C6H10BF4N3O2 (P21): calculated and measured properties

Volume: calculated: r2SCAN+rVV10 8.33 Å³/atom | experiment: 8.96 Å³/atom (293 K, diffraction)